Computed values

Calculations on KRbIn2As2O (Cm) (+2.25% shear strain between [010] and [100]) with DFT-HSE06 yield a lowest zone-center optical phonon frequency (negative if imaginary) of 59.85 cm⁻¹.
With DFT-PBEsol, we obtain for Mg2Pb3S5 (R-3m) (-2% uniaxial strain along [1-100]) a mean atomic volume of 22.2 A^3/atom.
Calculations on Na2PdF3Br (Amm2) with DFT-HSE06 yield a calculated E_gap of 1.61 eV.
With PBEsol+D3(BJ), we obtain for InB4NAs4 (R3m) a mean atomic volume of 13.8 A^3/atom.
Calculations on SrHgIn2Ge (I4mm) (-1.6% biaxial strain in the (110) plane) with DFT-PBEsol yield an out-of-plane strain ε_⊥ for the (110) orientation of 1.944 %.
With DFT (LDA), we obtain for bismuth tellurochloride (P6_3mc) a mean atomic volume of 30.6 A^3/atom.
Calculations on NbMo2CrO6 (R3) (on the lattice of VMo2CrO6) with DFT-r2SCAN (remark: doubtful; without LO-TO splitting) yield a maximum zone-center phonon frequency (no LO-TO splitting) of 748 cm⁻¹.
Calculations on Ba4Ir2Pt2C3N (Fmmm) with DFT-PBEsol (remark: without LO-TO splitting) yield a maximum zone-center phonon frequency (no LO-TO splitting) of 881 cm⁻¹.
Calculations on SnSi2Ge3 (Imm2) with DFT-HSE06 yield a calculated E_g^dir of 1.100 eV and a harmonic average of the effective mass of holes over crystal directions of 0.128 m₀.
With mBEEF, we obtain for HfTiPd2W2 (Imm2) (+1.5% uniaxial strain along [010]) a mean density of states in a window of roughly ±0.2 eV centred on E_F of 1.009 states/eV per atom, an E_strained − E_unstrained of 3.324 meV atom⁻¹ and a longitudinal stress in uniaxial tension (+) or compression (−) of 3.854 GPa.
With DFT-r2SCAN, we obtain for Sc2Pt3Al (R-3m) a formation energy from the elements of -1.23 eV per atom.
Calculations on Sc4Se3SCl4 (Fmm2) (+2% biaxial strain in the (001) plane, other dimensions held) with rVV10 yield an E_strained − E_unstrained of 7.613 meV atom⁻¹ and an avg. in-plane stress (+ = tension) of 2.371 GPa.
Calculations on ScAg2Ga2 (I4/mmm) (on the lattice of YAg2Ga2) with DFT-r2SCAN yield a ⟨d_NN⟩ of 2.639 Å and a ⟨d⟩ from the Sc site to its 16 NNs of 3.335 Å.
Calculations on Be5Se2Te3 (I-4m2) with PET-OMAD-S (machine-learned potential) yield a G_Hill of 43.04 GPa, a modulus of elasticity (Hill average) of 105.8 GPa, a C11 of 128.9 GPa, a C12 of 23.43 GPa, a C13 of 44.32 GPa and a C33 of 105.2 GPa.
With DFT-r2SCAN, we obtain for TiFeCo3Au (R3m) (remark: doubtful) a density of 10.26 g/cc, a ⟨d_NN⟩ of 2.514 Å, a lattice parameter a of 4.783 Å, a c-axis lattice parameter of 11.70 Å, an average distance between Co and its 6 nearest neighbours of 2.391 Å and an average distance between Fe and its 6 nearest neighbours of 2.390 Å.
With DFT-HSE06, we obtain for LaIrGaN (P4/nmm) a formation energy from the elements of -0.90 eV per atom.
With SevenNet-0 (machine-learned potential), we obtain for In2Al3As2Sb3 (R3m) (-4.5% biaxial strain in the (0001) plane, other dimensions held) (remark: without LO-TO splitting) a maximum zone-center phonon frequency (no LO-TO splitting) of 342 cm⁻¹.
With HISS+SOC, we obtain for IrSb2 (Fm-3m) a calculated E_gap of 0.00 eV. Experimentally, IrSb2 (P21/c) has a band gap of 0.98 eV (polycrystal, from high-temperature transport measurements).
Calculations on InB4PAs4 (I-4) with DFT-PBEsol yield a static dielectric constant ε_0 of 12.9.
Calculations on Pb4SSe2Te (P4/mmm) with DFT-r2SCAN yield a harmonic average of the effective mass of holes over crystal directions of 0.144 m₀.
With DFT-PBEsol, we obtain for CdZnS2 (P3m1) (+2% biaxial strain in the (0001) plane, other dimensions held) (remark: without LO-TO splitting) a maximum zone-center phonon frequency (no LO-TO splitting) of 310 cm⁻¹.
Calculations on Nb4CuGaC2 (P-6m2) with DFT-HSE06 yield a mean density of states in a window of roughly ±0.2 eV centred on E_F of 0.329 states/eV per atom.
With PET-MAD-S 1.6 (machine-learned potential), we obtain for CsRb2Ir3S6 (Cm) a formation energy from the elements of -0.83 eV per atom.
With DFT (LDA), we obtain for Fe5In (P-3m1) (remark: doubtful: it includes the strain energy of another functional's geometry) a formation energy from the elements of 0.20 eV per atom.
Calculations on MgInGaO4 (R3m) (-3% biaxial strain in the (0001) plane) with HSE06+BSE yield a lowest direct exciton binding energy of 0.433 eV and a n_BSE(589 nm) of 1.946.
Calculations on PtPdTe3S (P3m1) with rVV10 (remark: without LO-TO splitting) yield a maximum zone-center phonon frequency (no LO-TO splitting) of 227 cm⁻¹.
With DFT (LDA), we obtain for SrZrP2O8 (C2/m) a calculated E_gap of 4.16 eV.
With rVV10, we obtain for Sc2Te2S (R-3m) a mean density of states in a window of roughly ±0.2 eV centred on E_F of 0.129 states/eV per atom, a G_Hill of 21.74 GPa, a modulus of elasticity (Hill average) of 53.62 GPa, a C11 of 79.13 GPa, a C12 of 19.63 GPa and a C13 of 14.84 GPa.
With DFT-PBEsol, we obtain for BaLa2ZnTe5 (I4/mcm) a G_Hill of 19.26 GPa, a modulus of elasticity (Hill average) of 50.15 GPa, a C11 of 64.20 GPa, a C12 of 30.90 GPa, a C13 of 29.13 GPa and a C33 of 73.61 GPa.
Calculations on In4GaAsSb4 (Imm2) (at 1.5 GPa) with DFT-HSE06 yield a calculated E_g^dir of 0.356 eV.
Calculations on Ra2SrBr6 (P-62m) with DFT-PBEsol yield a formation energy from the elements of -2.33 eV per atom.
With PET-OMat-S (machine-learned potential), we obtain for Ba2PbSnSe3S (Pm) (+2% uniaxial strain along [001]) (remark: without LO-TO splitting) a maximum zone-center phonon frequency (no LO-TO splitting) of 184 cm⁻¹.